Bi2S2Se (Immm, orthorhombic) by TPSSh => calculated minimum direct energy gap 1.452 eV
Cd4SSe2Te (P-4m2, tetragonal) by HSE06 hybrid DFT => calculated minimum direct energy gap 1.342 eV
SiH3Br (Cmc21), at 3 GPa by GW (G0W0 from PBE) => calculated minimum direct energy gap 6.802 eV
BaAl2SiSe6 (P1, triclinic), ε_biax = -1.2% in the (010) plane by HSE06 hybrid DFT => calculated minimum direct energy gap 3.361 eV, strain energy Es 1.350 meV per atom, ⟨σ∥⟩ (tension positive) -0.685 GPa
Cs2KIrO6 (Fm-3m, cubic) by r2SCAN meta-GGA => calculated minimum direct energy gap 0.671 eV
ZnAs (Pbca, orthorhombic), -1.6% strain applied along the [010] axis by DFT (PBEsol) => calculated minimum direct energy gap 0.693 eV
K2SrSiO4 (I-42m) by B3LYP => calculated minimum direct energy gap 5.375 eV
Sn5SSe2Te2 (R3m) by HSE06 hybrid DFT (remark: doubtful: the cells may differ in a second way, such as a distortion that only some of them made, so their differences needn't come from the stated change) => calculated minimum direct energy gap 0.326 eV
Na2PbHgCl6 (R3, rhombohedral), -1.5% strain applied along the [1-100] axis by SOGGA => calculated minimum direct energy gap 2.620 eV
Cd2Sb2O7 (Fd-3m, cubic) by DD-r2SCANH => calculated minimum direct energy gap 3.356 eV
MgBeGe2P4 (I-4, tetragonal), ε_biax = +1% in the (110) plane by DFT-LDA => calculated minimum direct energy gap 1.157 eV
YSc2AlN4 (Cmmm, orthorhombic), ε_biax = +1.2% in the (010) plane by r2SCANh => calculated minimum direct energy gap 1.265 eV
SnGeO4 (Cmmm, orthorhombic), ε_biax = +3% in the (001) plane by HSE06 hybrid DFT => calculated minimum direct energy gap 2.606 eV
MoSTe (Cm, monoclinic), +1.5% strain applied along the [010] axis by r2SCAN+D3(BJ) => calculated minimum direct energy gap 1.245 eV
SrCdBiF (P4/nmm) by HSE06 hybrid DFT => calculated minimum direct energy gap 0.928 eV
WAlO4 (C2/m, monoclinic), ε_biax = -1% in the (001) plane by MVS => calculated minimum direct energy gap 1.768 eV
Al4PAsSb2 (Amm2, orthorhombic), same cell size and shape as Ga4PAsSb2 by HSE06 hybrid DFT => calculated minimum direct energy gap 1.290 eV
Ge (P21/m, monoclinic) by HSE06 hybrid DFT => calculated minimum direct energy gap 0.484 eV
NaCaCO3F (P-6m2) by r2SCANh => calculated minimum direct energy gap 5.382 eV
InGaZnO4 (R3m), -0.75% uniaxial strain along [1-100] by r2SCAN meta-GGA => calculated minimum direct energy gap 1.751 eV [experimental value: unstrained InGaZnO4 (R-3m): band gap 3.27 eV (powder, optical gap)]
GaBP2 (P-4m2, tetragonal), +0.8% strain applied along the [100] axis by PBEsol+D3 => calculated minimum direct energy gap 0.658 eV
InGaN2 (P-4m2, tetragonal) by SCAN0 => calculated minimum direct energy gap 2.232 eV [experimental value: In0.5Ga0.5N (alloy, wurtzite, P63mc): band gap 1.75 eV (film, 295 K, optical absorption)]
Zn2SSe (I-42d, tetragonal) by evGW0@PBEsol => calculated minimum direct energy gap 2.895 eV
Sr2Se3 (I41md, tetragonal) by HSE06 hybrid DFT => calculated minimum direct energy gap 1.291 eV, harmonic average of the effective mass of holes over crystal directions 0.827 m_e
SrNiTeO6 (P312) by DD-RSH-CAM+SOC => calculated minimum direct energy gap 4.946 eV
SnBi4S7 (P-3m1, trigonal) by HISS+SOC => calculated minimum direct energy gap 0.619 eV
Ca4TeSe3 (R-3m) by RS-DDH => calculated minimum direct energy gap 3.509 eV
Hf2TiGeC4 (P3m1, trigonal), same cell size and shape as Hf2TiSiC4 by B3LYP => calculated minimum direct energy gap 2.442 eV
Ag2WS4 (I-42m, tetragonal), +3% strain applied along the [100] axis by DFT (PBEsol) => calculated minimum direct energy gap 1.586 eV
Cu4TiTe4 (I-42m, tetragonal), +1.5% strain applied along the [110] axis by M11-L => calculated minimum direct energy gap 1.353 eV
Sc2Se3 (R-3c), on the lattice of Sc2S3 by DFT (PBEsol) => calculated minimum direct energy gap 0.615 eV [experimental value: unstrained Sc2Se3 (Fddd): band gap 2.13 eV]
MgCdHgZnTe4 (Pm, monoclinic) by DFT (PBEsol) => calculated minimum direct energy gap 0.700 eV